First-principles data

TiSn2O4 [No. 135]
functional: DFT (PBEsol)
volume: 15.2 Å³ per atom

Pt2Se3 [No. 166]
functional: vdW-DF3-opt1
density of states within about 0.2 eV of the Fermi level: 0.264 states/eV per atom

Al2NP [R3m], +1.6% biaxial strain in the (10-10) plane
functional: r2SCAN+D3(BJ)
reflectance at 589 nm: 22.34 %
refractive index at 589 nm: 2.790
extinction coefficient at 589 nm: 0.076
refractive index at 193 nm: 2.393
extinction coefficient at 193 nm: 2.534

WTa3C3 [No. 160]
functional: DFT (PBEsol)
formation energy: -0.42 eV per atom

Ba2SeH2 [No. 139], +0.8% uniaxial strain along [100]
functional: vdW-DF3-opt2
theoretical band gap: 1.99 eV

Mo2Zr2CN3 [No. 44]
functional: DFT (PBEsol)
density of states within about 0.2 eV of the Fermi level: 0.432 states/eV per atom

indium bismuthide [No. 129]
functional: PET-MAD-S 1.6 (machine-learned potential)
remark: doubtful: it relaxed to a cell whose proportions differ from the given one's by over 8%
volume: 31.8 Å³ per atom
expt.: volume = 29.88 Å³/atom (diffraction)

KFr3Br4 [No. 65], +3% uniaxial strain along [010], other dimensions held
functional: hybrid DFT (HSE06)
theoretical smallest direct gap: 4.905 eV
energy relative to the unstrained cell: 2.809 meV/atom
uniaxial stress, positive in tension: 0.604 GPa

Fe3UB2 [No. 191], +3% biaxial strain in the (0001) plane
functional: hybrid DFT (HSE06)
energy relative to the unstrained cell: 35.63 meV/atom
mean in-plane stress, positive in tension: 17.51 GPa

Al3NiCoPdHf3 [No. 174]
functional: DFT (r2SCAN)
density of states within about 0.2 eV of the Fermi level: 0.366 states/eV per atom

Rb2CuAuCl2Br4 [I4/mmm], at 1.5 GPa
functional: SevenNet-l3i5 (machine-learned potential)
volume: 29.1 Å³ per atom

pyrite-type SiP2 [Pa-3]
functional: rSCAN
density of states within about 0.4 eV of the Fermi level: 0.103 states/eV per atom

CrMo8 [No. 139], -1% biaxial strain in the (001) plane
functional: HSE12s
theoretical band gap: 0.00 eV

Ga2TiMg [No. 123]
functional: DFT (PBEsol)
formation energy: -0.35 eV per atom

V2Ti3 [No. 166]
functional: MACE-MPA-0 (machine-learned potential)
formation energy: 0.05 eV per atom

Al4Ir2Fe [No. 139], on the lattice of FeCo2Al4
functional: DFT (r2SCAN)
elastic constant C33: 470.8 GPa
elastic constant C44: 164.5 GPa
largest spin moment on one atom: 0.083 μB
Poisson's ratio (Hill average): 0.277
longitudinal speed of sound in a polycrystal: 6.927 km/s
transverse speed of sound in a polycrystal: 3.847 km/s

C3H5AuClN [No. 11]
functional: HSE06+D3
theoretical band gap: 4.87 eV

Ti2HfC [P63/mmc]
functional: PET-OMat-S (machine-learned potential)
bulk modulus: 121 GPa

Al5Fe [No. 189]
functional: SevenNet-0 (machine-learned potential)
formation energy: -0.17 eV per atom

CaSbO3 [C2/m]
functional: MACE-MPA-0 (machine-learned potential)
lowest optical phonon at the zone centre (negative if imaginary): -34.96 cm⁻¹

YZn2SbO6 [R3]
functional: DFT (PBEsol)
density: 6.119 g/cm³
mean distance to the nearest neighbour: 2.013 Å
lattice constant a: 5.339 Å
lattice constant c: 14.43 Å
mean distance from the Y site to its 6 nearest neighbours: 2.248 Å

NbMo3Co3 [P-6m2], -2.25% uniaxial strain along [11-20]
functional: EV93
density of states within about 0.2 eV of the Fermi level: 0.985 states/eV per atom

MnZn3O4 [No. 47]
functional: DFT (r2SCAN)
bulk modulus: 185 GPa

Ga4InP4Sb [No. 44], -2% biaxial strain in the (001) plane
functional: PET-MAD-S 1.6+D3(BJ) (machine-learned potential)
energy relative to the unstrained cell: 6.216 meV/atom
mean in-plane stress, positive in tension: -2.310 GPa

In4Ga3P5Bi2 [No. 160]
functional: DFT (PBEsol)
density of states within about 0.4 eV of the Fermi level: 0.380 states/eV per atom

TiBaAs2 [No. 194], on the lattice of BaHfAs2
functional: hybrid DFT (HSE06)
density of states within about 0.2 eV of the Fermi level: 0.134 states/eV per atom

GaSnBO4 [No. 62]
functional: GW (G₀W₀@r2SCAN)
theoretical smallest direct gap: 4.570 eV

Co2Pd3Ni [C2/m]
functional: AM05
density of states within about 0.2 eV of the Fermi level: 1.177 states/eV per atom
spin polarisation near the Fermi level: -74.01 %
largest spin moment on one atom: 1.884 μB

TaCo6Si4 [No. 187]
functional: PET-OMat-S (machine-learned potential)
bulk modulus: 217 GPa

Mg2SrP2 [No. 139], on the lattice of BaMg2P2
functional: B3PW91
theoretical band gap: 1.85 eV

GaAu4Ca5 [No. 123], on the lattice of Ca5Au4Mg
functional: DFT (PBEsol)
remark: doubtful
density of states within about 0.2 eV of the Fermi level: 0.708 states/eV per atom

SnZn4Te5 [R-3m]
functional: PET-OMAD-S (machine-learned potential)
elastic constant C44: 28.52 GPa
Poisson's ratio (Hill average): 0.307
longitudinal speed of sound in a polycrystal: 3.585 km/s
transverse speed of sound in a polycrystal: 1.893 km/s
elastic Debye temperature: 218.2 K